Computed values

Al4NAs3 [Amm2], +3% biaxial strain in the (010) plane, other dimensions held
functional: r2SCAN
average distance from each atom to its closest neighbor: 2.220 Å
minimum first-shell distance around As: 2.378 Å
largest As–ligand distance in the first coordination shell: 2.527 Å

PbMn2O6 [P-31m]
functional: PBEsol
remark: not the ground state
formation energy from the elements: -1.5 eV atom⁻¹

TiNiIrSn [I-4m2], on the lattice of TiIrRhSn
functional: r2SCAN+rVV10
remark: doubtful: the average over energy may be far from the value at the Fermi level itself, and can even change the other way
N(E) within ~0.2 eV of E_F: 0.264 states/eV per atom
mean Fermi speed: 2.462 10⁵ m/s
spin polarization near the Fermi level: 39.25 %

HfAlSe [P4/nmm]
functional: optB86b-vdW
mean atomic volume: 19 Å^3/atom

Ta3Pt [Pm-3n]
functional: SG4
mean atomic volume: 17 Å^3/atom

Fe3Si [Fm-3m], -0.8% uniaxial strain along [001]
functional: LDA+SOC
N(E) within ~0.2 eV of E_F: 0.977 states/eV per atom
highest spin moment of any atom: 2.425 μB
magnitude of the largest atomic orbital magnetic moment: 0.050 μB
expt.: unstrained Fe3Si (Fm-3m): ordered moment = 1.2 μB (for Fe)

Na2AcScSe4 [P2/m]
functional: r2SCAN
lowest optical-branch frequency at the BZ center (negative for an imaginary mode): 55.63 1/cm
mean electronic dielectric constant ε_∞: 5.642
polarization-averaged long-wavelength refractive index: 2.375

CrGa2S4 [P-3m1], -0.75% biaxial strain in the (0001) plane
functional: r2SCAN+rVV10
mean atomic volume: 20 Å^3/atom

CaSr2As2 [P-3m1]
functional: PET-MAD-S 1.6 (machine-learned potential)
remark: without LO-TO splitting
highest-frequency Γ mode without LO–TO splitting: 176 1/cm

In2Ga2Sb3As [P3m1], -1.5% biaxial strain in the (0001) plane
functional: LDA
mean atomic volume: 29 Å^3/atom

Pb4CdSTe4 [R-3m], at 8 GPa
functional: r2SCAN
calculated min. direct gap: 0.745 eV

Rb2NaTa3O9 [P-3m1]
functional: r2SCAN+D3(BJ)-ATM
electron effective mass m*: 0.42 m₀